First-principles data

formula; symmetry; system; functional; remark; result; measured
S₂Y₃; R3̄m; -; HSE; -; theoretical band gap 0.00 eV; -
Ge₂Ir; I4/mcm; -; HSE; -; "density of states within about 0.2 eV of the Fermi level 0.295 states/eV per atom; energy relative to the Fm-3m structure 58.97 meV/atom"; -
cobalt disilicide; I4/mcm; -; SevenNet-l3i5 (machine-learned potential); -; volume 12.2 Å³/atom; CoSi2 (Fm-3m): volume = 12.87 Å³/atom (diffraction)
Mg3GaC; Pm-3m; -; r²SCAN; -; "lowest optical phonon at the zone centre (negative if imaginary) 135.8 cm⁻¹; electron-phonon coupling constant λ 0.418; electrons' mean free path at 300 K 10.32 nm"; -
Br₆CsLi₄Rb; C2/m; -; r²SCAN; -; "density 3.520 g/cm³; mean distance to the nearest neighbour 2.734 Å; lattice constant a 7.251 Å; lattice constant b 13.34 Å; lattice constant c 7.248 Å; β of the conventional cell 102.5 °"; -
sodium yttrium sulfide; P3̄m1; -; WC; -; theoretical smallest direct gap 2.827 eV; -
Cu₅Ge; Cmmm; -; HSE; -; theoretical band gap 0.00 eV; -
NiPdV; P6̄m2; -; vdW-DF; -; energy of formation -0.12 eV/atom; -
S₄Sc₂Sn; C2/m; -; r²SCAN; -; mean distance from S to its 4 nearest neighbours 2.673 Å; -
Mg3N2; P63/mmc; +3% biaxial strain in the (0001) plane; GGA-PBEsol; -; lowest optical phonon at the zone centre (negative if imaginary) 140.3 cm⁻¹; -
Ag₂AuO₆Pd₃; P2/m; -; PBEsol+U; -; theoretical band gap 0.00 eV; -
S₅SeSn₇Te; R3m; -; GGA-PBEsol; -; energy of formation -0.43 eV/atom; -
AlLa₃Mg₂Y₃Zn₃; Imm2; -; r²SCAN; -; volume 26.4 Å³/atom; -
AuCa₂In₄Ni; Amm2; -; GGA-PBEsol; -; bulk modulus 66 GPa; -
2H-carborundum; P6₃mc; -; SevenNet-l3i5 (machine-learned potential); -; volume 10.5 Å³/atom; volume = 10.34 Å³/atom (diffraction)
Cs₂F₄RbTl; P2/m; -; HSE; -; lowest optical phonon at the zone centre (negative if imaginary) -36.97 cm⁻¹; -
AcRbS₂; P6₃/mmc; -; EV93; -; "mean electronic relative permittivity 3.993; long-wavelength refractive index (mean over directions) 1.998; birefringence (extraordinary less ordinary index) -0.184"; -
Ga₅IrTa₃; P6̄2m; -; GGA-PBEsol; -; energy of formation -0.18 eV/atom; -
NiPtSb₂; P3̄m1; -; SevenNet-0 (machine-learned potential); without LO-TO splitting; top optical phonon 179 cm-1; -
RhTa₂Zr₂; I4/mmm; -; LDA; -; volume 17.8 Å³/atom; -
SrPdSb; P-6m2; -; PET-OMAD-S (machine-learned potential); -; energy of formation -0.90 eV/atom; -
AlPt₃Zr₂; R3̄m; -; HSE; -; energy of formation -1.11 eV/atom; -
Al₄Ti₅Y; P4/mmm; -; r2SCAN+D3(BJ)-ATM; -; theoretical band gap 0.00 eV; -
Fe₂PSiSr; I4mm; on the lattice of CaFe2SiP; r2SCAN+rVV10; -; density of states within about 0.2 eV of the Fermi level 0.636 states/eV per atom; -